Al3GaSbAs3 (P3m1, #156)
functional: optB88-vdW
calculated Eg: 0.0 eV

Ca2CO4 (Pnma)
functional: PBEsol
ε(0): 10

rhombohedral aluminum carbide, -3% axial strain in the [1-100] direction
functional: CHGNet 0.3.0 (machine-learned potential)
mean atomic volume: 12 Å3/atom
observed: unstrained Al4C3 (R-3m): volume = 11.42 Å³/atom (diffraction)

Sn4Au2Pd (R-3m, #166), +2% axial strain in the [0001] direction
functional: r2SCAN
mean ε_trans: -0.691 %